With vdW-DF-C09, we obtain for wurtzite cadmium selenide (under biaxial strain of +1.5% in the (0001) plane, other dimensions fixed) (remark: without LO-TO splitting) a highest zone-center phonon of 184 cm-1.
With MACE-MPA-0 (machine-learned potential), we obtain for HgZn2S3 (P63mc) (remark: without LO-TO splitting) a highest zone-center phonon of 311 cm-1.
Calculations on zinc-blende mercuric selenide (under biaxial strain of +2.4% in the (111) plane, other dimensions fixed) with GGA-PBE (remark: without LO-TO splitting) yield a highest zone-center phonon of 101 cm-1. In experiments on unstrained HgSe (F-43m), the highest zone-centre phonon is 132 cm⁻¹ (far-infrared reflectivity).
Calculations on YScGa₂N₄ (Cm) with SevenNet-0 (machine-learned potential) (remark: without LO-TO splitting) yield a highest zone-center phonon of 653 cm-1.
Calculations on a 2D sheet of PbFI (in-plane εxx = εyy = -0.75%) with SevenNet-l3i5 (machine-learned potential) (remark: without LO-TO splitting) yield a highest zone-center phonon of 256 cm-1.
Calculations on Sc₂SnO₅ (Cmcm) with SevenNet-0 (machine-learned potential) (remark: without LO-TO splitting) yield a highest zone-center phonon of 712 cm-1.
Calculations on Nb₂CuAl (Pmmm) with PET-MAD-S 1.6 (machine-learned potential) (remark: without LO-TO splitting) yield a highest zone-center phonon of 346 cm-1.
Calculations on InTe (P-6m2) with PET-MAD-S 1.6+D3(BJ) (machine-learned potential) (remark: without LO-TO splitting) yield a highest zone-center phonon of 208 cm-1.
Calculations on RuIr (P4/mmm) with GGA-PBEsol (remark: without LO-TO splitting) yield a highest zone-center phonon of 179 cm-1.
Calculations on rock-salt strontium telluride (+0.8% equibiaxial strain in (001)) with GGA-PBE (remark: without LO-TO splitting) yield a highest zone-center phonon of 123 cm-1.
With PET-MAD-S 1.6 (machine-learned potential), we obtain for K₂PbSnH₆ (P4/mmm) (remark: without LO-TO splitting) a highest zone-center phonon of 960 cm-1.
With GFN1-xTB (tight binding), we obtain for GeSi₂ (P3m1) (-3% [0001] uniaxial strain, lateral dimensions fixed) (remark: without LO-TO splitting) a highest zone-center phonon of 457 cm-1.
With SevenNet-l3i5 (machine-learned potential), we obtain for Ta₂CrC₃ (C2/m) (remark: without LO-TO splitting) a highest zone-center phonon of 734 cm-1.
With r²SCAN+D3(BJ), we obtain for Ag5PS4I2 (Amm2) (remark: without LO-TO splitting) a highest zone-center phonon of 512 cm-1.
Calculations on Cu₂InGaO₄ (P-3m1) with r²SCAN (remark: without LO-TO splitting) yield a highest zone-center phonon of 740 cm-1.
Calculations on PbFCl-type BaFBr (uniaxial [110] strain of +1.2%) with GGA-PBEsol (remark: without LO-TO splitting) yield a highest zone-center phonon of 261 cm-1.